| formula | symmetry | case | lab value | theory | remark | result |
|---|---|---|---|---|---|---|
| Al4P3As | R3m | - | - | PET-MAD-S 1.6 (machine-learned potential) | - | C44 39.98 GPa; ν_VRH 0.253; Vickers hardness (empirical model) 6.853 GPa; polycrystalline P-wave velocity 7.109 km/s; speed of sound (shear waves, polycrystal) 4.090 km/s; Debye temperature from elastic constants 489.4 K |
| AlB2-type yttrium diboride | - | - | volume = 12.12 Å³/atom (diffraction) | PBE | - | volume 12.1 A^3/atom |
| graphite (C) | P63/mmc | -1% biaxial strain in the (0001) plane | - | rev-vdW-DF2 | - | mean biaxial stress (tension positive) -13.17 GPa |
| double perovskite barium magnesium tungstate | - | 2.5 GPa | - | PET-OMat-S (machine-learned potential) | - | orientation-averaged phonon thermal conductivity at room temperature 7.327 W/m·K; orientation-averaged phonon thermal conductivity at room temperature for isotopically pure material 7.399 W/m·K |
| AlBNP | P3m1, #156 | under uniaxial strain of +1% in the [11-20] direction | - | PBEsol | - | volume 11.5 A^3/atom |
| strontium palladium arsenide SrPd2As2 | Fmmm, #69 | - | SrPd2As2 (ThCr2Si2-type, collapsed tetragonal, I4/mmm): Debye temperature = 298 K (single crystal, calorimetric, low-temperature heat capacity) | PBEsol | - | Debye temperature from elastic constants 274.3 K |
| stishovite (silicon dioxide) | - | - | - | PBEsol | - | lowest ω_opt(Γ) (< 0 if imaginary) 216.4 cm⁻¹ |
| zinc cadmium telluride Zn3CdTe4 | P-43m, #215 | - | - | PBEsol | - | speed of sound (shear waves, polycrystal) 1.893 km/s; Debye temperature from elastic constants 204.1 K |
| hafnium vanadium niobium nitride HfVNbN3 | I4mm, #107 | - | - | r2SCAN | - | volume 10.6 A^3/atom |
| ceria (cerium(IV) oxide) | - | - | smallest direct gap = 3.27 eV (cubic fluorite, powder, UV-vis absorption) | PBEsol | - | calculated lowest direct band-gap energy E_dir 2.052 eV |
| cadmium zinc selenide CdZn2Se3 | I-4m2, #119 | constrained to the MgZn2Se3 lattice | - | HSE06@PBE | - | calculated energy gap 2.00 eV |
| Pt-Cu compound PtCu | I41/amd, #141 | - | - | PET-OMAD-S (machine-learned potential) | - | volume 13.4 A^3/atom |
| InBNP | P3m1, #156 | - | - | PET-OMAD-S (machine-learned potential) | - | volume 13.7 A^3/atom |
| NiB | Cmcm | -3.6% biaxial strain in the (100) plane, other dimensions held | - | revPBE | - | density of states N(E) averaged over approximately EF ± 0.2 eV 0.266 states/eV per atom; mean magnitude of the group velocity on the Fermi surface 4.617 10⁵ m/s |
| HfMoN | P3m1 | - | - | PBEsol | - | bulk modulus K 239 GPa |
| defect chalcopyrite HgGa2S4 | I-4 | - | - | BLYP+D3(BJ) | - | electron band mass 0.20 m_0 |
| delta′-niobium mononitride | P63/mmc, #194 | (0001) biaxial strain, ε∥ = +2.4%, ε⊥ = 0 | - | r2SCAN | - | density of states N(E) averaged over approximately EF ± 0.2 eV 0.195 states/eV per atom; mean magnitude of the group velocity on the Fermi surface 4.555 10⁵ m/s; strain energy 30.24 meV atom⁻¹; mean biaxial stress (tension positive) 17.95 GPa |
| hcp lanthanum | P63/mmc, #194 | biaxial ε∥ = -0.75%, (10-10) plane | - | PBE | doubtful | mean magnitude of the group velocity on the Fermi surface 2.864 10⁵ m/s |
| rock-salt titanium mononitride | Fm-3m, #225 | biaxial ε∥ = -0.5%, (110) plane | unstrained TiN (Fm-3m): plasma energy = 7 eV | PBEsol | - | density of states N(E) averaged over approximately EF ± 0.2 eV 0.400 states/eV per atom; mean magnitude of the group velocity on the Fermi surface 7.344 10⁵ m/s; isotropically averaged Drude plasma energy 7.965 eV; orientation-averaged ρλ product 5.932 10⁻¹⁶ Ω m²; strain energy 0.878 meV atom⁻¹; mean biaxial stress (tension positive) -3.122 GPa |
| gamma-CuTi-type TiAg | - | - | TiAg (P4/mmm): volume = 17.17 Å³/atom (diffraction) | PBEsol | - | volume 16.6 A^3/atom |
| zinc-blende gallium(III) nitride | - | - | GaN (P63mc): volume = 11.52 Å³/atom (diffraction) | SevenNet-0 (machine-learned potential) | - | volume 11.7 A^3/atom |
| Hf-Pd compound Hf2Pd | I4/mmm, #139 | - | - | RPBE | - | density of states N(E) averaged over approximately EF ± 0.2 eV 0.724 states/eV per atom; mean magnitude of the group velocity on the Fermi surface 4.095 10⁵ m/s |
| wurtzite BeO | P63mc | - | band gap = 10.63 eV (wurtzite, 77 K, direct) | GW (G0W0@PBEsol) | - | calculated energy gap 10.39 eV |
| NaCl-type tin arsenide | - | under uniaxial strain of +1% in the [001] direction | unstrained SnAs (Fm-3m): resistivity = 50 μΩ cm (298 K) | PBEsol | - | electrical resistivity at 300 K 7.9 uOhm cm |